DFT results

scandium phosphate in I-4
functional: GW (G₀W₀@PBE)
calculated band gap: 7.36 eV
measured: ScPO4 (I41/amd): optical gap = 7.0 eV (single crystal, excitonic)

MgO in Fm-3m
functional: HSE06@PBE
calculated band gap: 6.52 eV
measured: band gap = 7.8 eV (rock-salt, approximate)

MnO₆SnTi₂ in R3, biaxial ε∥ = -1%, (0001) plane
functional: PBE
calculated band gap: 1.15 eV

Co₃FeS₈ in R-3
functional: PW91
calculated band gap: 0.00 eV

GeNiPdSi in P4mm, biaxial ε∥ = +0.8%, (100) plane
functional: RPBE
calculated band gap: 0.00 eV

NaZn2Ge2 in I4/mmm, -1% uniaxial strain along [001]
functional: PBE+D3(BJ)
calculated band gap: 0.00 eV

PtS2, sheet, +4.8% biaxial strain in its plane
functional: PBE
calculated band gap: 1.40 eV

lithium nitride hydride in I4₁/a
functional: r²SCAN+D4
calculated band gap: 2.47 eV

BiScO3 in P3m1
functional: GW (G₀W₀@PBE)
calculated band gap: 1.90 eV

GePbS₄Sn, atomically thin sheet
functional: MS2
calculated band gap: 0.00 eV

MoNiTi₂ in P4/mmm
functional: WC
calculated band gap: 0.00 eV

GeSb₂Se₂Te₂, atomically thin sheet
functional: HSE06@PBE
calculated band gap: 0.95 eV

Co₂Fe₃Rh in Pmma
functional: LDA
calculated band gap: 0.00 eV

Br₃CaNa in Pm-3m
functional: TPSS
calculated band gap: 3.47 eV

Tl3AsSe2S in Cm, +1.6% uniaxial strain along [001], other dimensions held
functional: PBE0@PBE
calculated band gap: 2.19 eV

potassium phosphide in P6₃/mmc
functional: HSE06@PBE
calculated band gap: 0.82 eV

indium niobate in Cmmm, biaxial ε∥ = +3.6%, (010) plane
functional: GLLB-SC
calculated band gap: 4.08 eV

HfO₈SiTiZr in I-4m2, biaxial ε∥ = -1%, (110) plane
functional: HSE03
calculated band gap: 5.17 eV

GeO₈Si₂Sn in Cmmm
functional: PBEsol
calculated band gap: 2.46 eV

GaInPSb in Pmn2₁, keeping the InGaAsSb lattice
functional: PBEsol
calculated band gap: 0.00 eV

NiPdSi₂ in Pmn2₁, biaxial ε∥ = -2%, (100) plane
functional: vdW-DF-C09
calculated band gap: 0.00 eV

GaN₂Y in P-4m2, ε_[001] = -1.5%, uniaxial
functional: HSE06@PBE
calculated band gap: 1.46 eV

gallium(III) selenide in P6₁22, at 1.5 GPa
functional: PBEsol
calculated band gap: 1.23 eV
measured: Ga2Se3 (phase not stated) at ambient pressure: band gap = 1.9 eV

GeSb2SeTe3, sheet
functional: HSE06
calculated band gap: 0.96 eV